DFT results

Q: What does r2SCAN meta-GGA give for orthorhombic Rh₇Au₅Be₁₀ (No. 38)?
A: The bulk modulus is 190 GPa.

Q: What does r2SCAN meta-GGA give for orthorhombic GaAsO₄ (No. 20)?
A: The density is 3.90 g/cm³, the energy above competing phases is 13 meV/atom and the cohesive energy is 4.48 eV/atom.
Experimentally, GaAsO4 (hexagonal, P3121) has a density of 4.2 g/cm³ (calculated from X-ray cell).

Task: estimate the r2SCAN meta-GGA result for L12 Cu₃Al (221).
Answer: surface energy 1.67 J/m2

Q: What does band alignment (HSE06, as a correction to r2SCAN+rVV10) give for hexagonal BeTe (112̄0) (No. 186)?
A: The limiting barrier from CdTe by HSE06 is -0.16 eV, the barrier for holes from CdTe by HSE06 at the most stable face is -0.16 eV and the barrier for electrons from CdTe by HSE06 at the most stable face is 1.47 eV.

Q: What does HSE06 with spin-orbit coupling where it matters, averaged at 300 K, over all directions give for orthorhombic AgAl₃AsPS₂ (No. 26) (carriers: holes)?
A: The mean hole mass in HSE06 is 0.51 mₑ.

Q: What does r2SCAN meta-GGA give for trigonal Si₁₉C₂₀ (0001) (No. 157)?
A: The surface energy is 3.46 J/m2.

Task: estimate the HSE06 hybrid DFT result for C-type Y₂O₃.
Answer: net magnetic moment 0.00 μB/atom

Q: What does derived from HSE06, and from the study of doping limits (r2SCAN+rVV10, against HSE06's band edges) give for hexagonal RbTaW₆S₁₄ (No. 174)?
A: The span between the two doping limits is 0.00 eV.

Q: What does RPBE give for orthorhombic Ni₂₉Al₅P₅ (001) (No. 47)?
A: The adsorption energy of N by RPBE is -0.47 eV.

Q: What does r2SCAN meta-GGA give for NaY3Si4 (Pmmn)?
A: The bulk modulus is 68 GPa.

Task: estimate the r2SCAN+rVV10 result for the (001) surface of CsCaAs (P4/nmm).
Answer: ionization energy 2.14 eV

Task: estimate the HSE06 hybrid DFT result for rhombohedral RbLa₄Sb₃S₂ (No. 160).
Answer: calculated least direct gap 0.89 eV and calculated band gap with spin-orbit coupling 0.00 eV

Q: What does r2SCAN meta-GGA give for tetragonal Nd₂MgCu₂ (No. 127)?
A: The bulk modulus is 59 GPa.

Task: estimate the r2SCAN+U result for Sr4MgV3O13 (P-1).
Answer: density 3.89 g/cm³ and energy above competing phases 75 meV/atom

Task: estimate the HSE06 hybrid DFT result for orthorhombic Pb₅Ti₄O₁₃ (No. 59).
Answer: calculated least direct gap 3.24 eV

Q: What does r2SCAN meta-GGA give for hexagonal TiCu₃ (No. 194)?
A: The bulk modulus is 136 GPa.

Task: estimate the r2SCAN meta-GGA result for hexagonal Ca₃PbO (112̄1) (No. 194).
Answer: work function 2.55 eV
Experimentally, Ca3PbO (Pm-3m) has a work function of 3.5 eV (single crystal, (001) face, UPS).

Q: What does r2SCAN+rVV10 give for the (0001) surface of Y2PtTe2 (P-3m1)?
A: The surface energy is 0.14 J/m2.

Q: What does HSE06 hybrid DFT give for Lu2Se3 (Ia-3)?
A: The calculated band gap is 2.75 eV.

Q: What does DFT-LDA give for Pd5Se4 (I4/m)?
A: The bulk modulus is 82 GPa.

Task: estimate the r2SCAN meta-GGA result for orthorhombic CsNaLiAlO₃ (No. 40).
Answer: calculated band gap 3.95 eV

Q: What does r2SCAN (on a learned potential's structures, which DFT didn't relax again where its forces were small, with any size correction from that potential's own relaxations) give for tetragonal BiPaO₄ (No. 141) (ion: O, by: vacancy, directions: 3)?
A: The migration barrier for O by vacancies in all three directions is 0.63 eV.

Task: estimate the r2SCAN meta-GGA result for a neutral O vacancy in MgAl10O16 (R3m).
Answer: change of the net moment by a vacancy 0.00 μB

Q: What does r2SCAN meta-GGA give for trigonal ordered In₀.₅Ga₀.₅N (No. 156)?
A: The net magnetic moment is 0.00 μB/atom.

Q: What does r2SCAN meta-GGA give for hexagonal TiNiPd₂ (No. 194)?
A: The shear modulus is 88 GPa and the Young's modulus is 231 GPa.

Q: What does r2SCAN meta-GGA give for CuAu5In (P21/m)?
A: The formation energy is -0.07 eV/atom.

Q: What does r2SCAN meta-GGA give for tetragonal Re₁₆Al₁₆Si₁₅As (No. 99)?
A: The net magnetic moment is 0.00 μB/atom.

Q: What does r2SCAN meta-GGA give for trigonal RbHf₉N₁₀ (No. 164)?
A: The volume is 12.4 Å³/atom.

Task: estimate the r2SCAN+rVV10 result for a neutral missing copper atom (V_{Cu}) in monoclinic Cu₂InGaTe₂Se₂ (No. 5) (Cu-rich).
Answer: formation energy 0.08 eV

Q: What does r2SCAN+rVV10 give for trigonal CoTe₃ (0001) (No. 162) (spin polarization neglected)?
A: The surface energy is 0.61 J/m2.

Q: What does r2SCAN meta-GGA give for the (001) surface of Pd3Cu (P2/m) (slab: large)?
A: The adsorption energy of F by r2SCAN is 0.51 eV.

Q: What does r2SCAN meta-GGA give for Bi3AsO6 (P-1)?
A: The formation energy is -1.29 eV/atom.